Simulation summary

1. Li₂PtGa (space group F-43m, No. 216): DFT (r2SCAN) density of states within about 0.2 eV of the Fermi energy 0.324 states/eV per atom, ⟨v_F⟩ 9.104 10⁵ m/s
2. body-centered cubic barium, at 3 GPa: revPBE (remark: doubtful) density of states within about 0.2 eV of the Fermi energy 1.161 states/eV per atom
3. AuCu3-type YIn₃, under biaxial strain of -3% in the (001) plane: WC density of states within about 0.2 eV of the Fermi energy 0.468 states/eV per atom
4. TiRhCoAl (space group P4mm, No. 99): DFT-PBEsol density of states within about 0.2 eV of the Fermi energy 0.628 states/eV per atom, ⟨v_F⟩ 2.685 10⁵ m/s, G_VRH 73.52 GPa, isotropic Young's modulus in the Voigt–Reuss–Hill (VRH) scheme 196.7 GPa, elastic stiffness coefficient c11 255.4 GPa, elastic stiffness coefficient c12 190.9 GPa
5. β-brass (CuZn): RPBE density of states within about 0.2 eV of the Fermi energy 0.259 states/eV per atom, ⟨v_F⟩ 13.34 10⁵ m/s, unscreened plasma energy averaged over polarisation directions 9.475 eV, directionally averaged resistivity–mean free path product 7.380 10⁻¹⁶ Ω m²
6. MoSi₃C₄ (space group P3m1, No. 156): SCAN density of states within about 0.2 eV of the Fermi energy 0.158 states/eV per atom
7. Ni3N (space group P6322): DFT-PBE density of states within about 0.2 eV of the Fermi energy 0.561 states/eV per atom
8. Li₃Al₂ (space group R-3m, No. 166), with the lattice vectors of Li₃In₂: DFT-PBE density of states within about 0.2 eV of the Fermi energy 0.230 states/eV per atom
9. V (space group Im-3m): DFT (r2SCAN) density of states within about 0.2 eV of the Fermi energy 1.657 states/eV per atom, ⟨v_F⟩ 4.137 10⁵ m/s, G_VRH 28.88 GPa, isotropic Young's modulus in the Voigt–Reuss–Hill (VRH) scheme 82.54 GPa, elastic stiffness coefficient c11 278.7 GPa, elastic stiffness coefficient c12 152.3 GPa [experiment: shear modulus 48.1 GPa (ultrasonic), Young's modulus 127.6 GPa (isotropic mean value), C11 230 GPa (single crystal, 298 K), C12 119 GPa (single crystal, 300 K)]
10. silver (space group Im-3m, No. 229): PBE+SOC density of states within about 0.2 eV of the Fermi energy 0.281 states/eV per atom, ⟨v_F⟩ 13.78 10⁵ m/s
11. RuIrCuAl (space group P4mm): DFT-PBE density of states within about 0.2 eV of the Fermi energy 0.903 states/eV per atom, ⟨v_F⟩ 2.649 10⁵ m/s
12. Heusler TiFe₂Sn: DFT-PBEsol density of states within about 0.2 eV of the Fermi energy 0.262 states/eV per atom, ⟨v_F⟩ 1.571 10⁵ m/s, G_VRH 116.9 GPa, isotropic Young's modulus in the Voigt–Reuss–Hill (VRH) scheme 295.1 GPa, elastic stiffness coefficient c11 361.5 GPa, elastic stiffness coefficient c12 129.8 GPa
13. HfWC (space group P3m1, No. 156): DFT (r2SCAN) density of states within about 0.2 eV of the Fermi energy 0.241 states/eV per atom, ⟨v_F⟩ 2.392 10⁵ m/s, G_VRH 129.4 GPa, isotropic Young's modulus in the Voigt–Reuss–Hill (VRH) scheme 331.0 GPa, elastic stiffness coefficient c11 438.2 GPa, elastic stiffness coefficient c12 163.7 GPa
14. B2 PdCu, ε_[110] = +1%, uniaxial: DFT-PBEsol (remark: doubtful) density of states within about 0.2 eV of the Fermi energy 0.719 states/eV per atom
15. NiAs-type nickel(II) telluride (space group P6₃/mmc, No. 194): DFT-PBE density of states within about 0.2 eV of the Fermi energy 0.609 states/eV per atom
16. B1 scandium arsenide: AM05 density of states within about 0.2 eV of the Fermi energy 0.140 states/eV per atom, unscreened plasma energy averaged over polarisation directions 3.163 eV, directionally averaged resistivity–mean free path product 36.49 10⁻¹⁶ Ω m²
17. AuGa2 (space group Fm-3m): DFT (r2SCAN) density of states within about 0.2 eV of the Fermi energy 0.291 states/eV per atom, ⟨v_F⟩ 11.58 10⁵ m/s, G_VRH 18.45 GPa, isotropic Young's modulus in the Voigt–Reuss–Hill (VRH) scheme 51.63 GPa, elastic stiffness coefficient c11 99.94 GPa, elastic stiffness coefficient c12 78.15 GPa
18. Ba2N (space group R-3m), +3% biaxial strain in the (0001) plane: DFT (r2SCAN) density of states within about 0.2 eV of the Fermi energy 0.513 states/eV per atom, ⟨v_F⟩ 3.176 10⁵ m/s, unscreened plasma energy averaged over polarisation directions 2.123 eV, basal-plane Drude plasma energy ħω_p 2.558 eV, unscreened plasma frequency along c 0.665 eV, directionally averaged resistivity–mean free path product 37.11 10⁻¹⁶ Ω m²
19. RuCu2Al (space group Fm-3m): DFT-PBEsol density of states within about 0.2 eV of the Fermi energy 0.613 states/eV per atom, ⟨v_F⟩ 3.811 10⁵ m/s, elastic stiffness coefficient c11 181.3 GPa, elastic stiffness coefficient c12 194.9 GPa, elastic stiffness coefficient c44 109.9 GPa, unscreened plasma energy averaged over polarisation directions 4.808 eV
20. lanthanum hexaboride (space group Pm-3m, No. 221), uniaxially strained by +3% along [001], zero transverse strain: DFT-PBE density of states within about 0.2 eV of the Fermi energy 0.122 states/eV per atom
21. NiRu (space group R-3m, No. 166): optB88-vdW density of states within about 0.2 eV of the Fermi energy 1.356 states/eV per atom, ⟨v_F⟩ 3.644 10⁵ m/s
22. fcc calcium (space group Fm-3m, No. 225), at 6 GPa: WC (remark: doubtful: the average over energy may be far from the value at the Fermi level itself, and can even change the other way) density of states within about 0.2 eV of the Fermi energy 0.922 states/eV per atom
23. Nb₂AlC MAX phase (space group P6₃/mmc, No. 194), with the lattice vectors of Nb₂GaC: DFT (r2SCAN) density of states within about 0.2 eV of the Fermi energy 0.381 states/eV per atom
24. AlC₂ (space group P6/mmm, No. 191), with the lattice vectors of AlB₂: DFT-PBEsol density of states within about 0.2 eV of the Fermi energy 0.428 states/eV per atom, ⟨v_F⟩ 8.592 10⁵ m/s, unscreened plasma energy averaged over polarisation directions 11.87 eV, basal-plane Drude plasma energy ħω_p 13.19 eV, unscreened plasma frequency along c 8.653 eV, directionally averaged resistivity–mean free path product 3.825 10⁻¹⁶ Ω m²